[DFT-HSE06] Ruddlesden–Popper K2O7SrTa2: cell length a = 3.976 Å, unit-cell edge length c = 21.86 Å, density ρ = 6.148 g/cc, nearest-neighbor distance averaged over all atoms = 2.145 Å, min. O–1NN distance = 1.846 Å, maximum first-shell bond length around oxygen = 2.101 Å [measured: a = 3.986, c = 21.785 Å (diffraction)]
[DFT-r2SCAN] ordered Si0.125Ge0.875 (P-4m2, tetragonal), P = 1.5 GPa: cell length a = 3.966 Å, unit-cell edge length c = 11.19 Å, density ρ = 5.061 g/cc, nearest-neighbor distance averaged over all atoms = 2.422 Å, min. Ge–1NN distance = 2.400 Å, maximum first-shell bond length around germanium = 2.438 Å
[DFT-HSE06] ClFYb (P4/nmm, tetragonal), P = 12 GPa (remark: doubtful: two programs disagree under PBEsol): cell length a = 3.648 Å, unit-cell edge length c = 6.361 Å, density ρ = 8.927 g/cc, nearest-neighbor distance averaged over all atoms = 2.405 Å, min. F–1NN distance = 2.221 Å, maximum first-shell bond length around fluorine = 2.221 Å [measured: ClFYb (PbFCl type (matlockite), P4/nmm) at ambient pressure: a = 3.94, c = 6.825 Å]
[DFT-HSE06] Ba2BiBr (R-3m, rhombohedral), (0001) plane strained biaxially by -1%: cell length a = 5.016 Å, unit-cell edge length c = 23.95 Å, density ρ = 5.380 g/cc, nearest-neighbor distance averaged over all atoms = 3.480 Å, min. Ba–1NN distance = 3.442 Å, maximum first-shell bond length around barium = 3.595 Å
[DFT-r2SCAN] Ge2SiSn3 (P3m1, trigonal): cell length a = 4.298 Å, unit-cell edge length c = 21.29 Å, density ρ = 5.164 g/cc, nearest-neighbor distance averaged over all atoms = 2.595 Å
[DFT-r2SCAN] Nb2Os3Sn2 (R3m, rhombohedral), uniaxial strain ε = -1% along [0001]: cell length a = 4.479 Å, unit-cell edge length c = 21.48 Å, density ρ = 13.27 g/cc, nearest-neighbor distance averaged over all atoms = 2.674 Å, min. Sn–1NN distance = 2.651 Å, maximum first-shell bond length around tin = 3.305 Å
[DFT-HSE06] N-Nb2O5, (001) plane strained biaxially by -2.4%: cell length a = 27.96 Å, b lattice parameter = 3.694 Å, unit-cell edge length c = 17.66 Å, density ρ = 4.682 g/cc, nearest-neighbor distance averaged over all atoms = 1.833 Å, min. O–1NN distance = 1.732 Å [measured: unstrained Nb2O5 (phase not stated): density 4.47 g/cm³]
[DFT-r2SCAN] AgTiSnS4 (Imma), -2% uniaxial strain along [001]: cell length a = 7.303 Å, b lattice parameter = 7.726 Å, unit-cell edge length c = 10.54 Å, density ρ = 4.497 g/cc, nearest-neighbor distance averaged over all atoms = 2.475 Å, min. Ag–1NN distance = 2.485 Å
[DFT-PBEsol] CMn2 (C2/m, monoclinic), spiral order, spins rotating in 90° steps: cell length a = 4.799 Å, b lattice parameter = 2.716 Å, unit-cell edge length c = 4.290 Å, density ρ = 7.242 g/cc, nearest-neighbor distance averaged over all atoms = 1.899 Å
[DFT-r2SCAN] C2CdHf3 (P6_3/mmc, hexagonal), (11-20) plane strained biaxially by +1.6%: cell length a = 3.323 Å, unit-cell edge length c = 20.59 Å, density ρ = 11.47 g/cc, nearest-neighbor distance averaged over all atoms = 2.412 Å, min. Hf–1NN distance = 2.226 Å, maximum first-shell bond length around hafnium = 2.384 Å
[r2SCAN+D3(BJ)] ordered GaTe0.5Se0.5 (P6_3mc, hexagonal), (0001) plane strained biaxially by +0.8%: cell length a = 3.949 Å, unit-cell edge length c = 16.45 Å, density ρ = 5.173 g/cc, nearest-neighbor distance averaged over all atoms = 2.501 Å, min. Te–1NN distance = 2.627 Å, maximum first-shell bond length around tellurium = 2.627 Å
[DFT-PBEsol] BaMn2F6 (P-31m), spins parallel: cell length a = 5.566 Å, unit-cell edge length c = 5.480 Å, density ρ = 4.079 g/cc, nearest-neighbor distance averaged over all atoms = 2.164 Å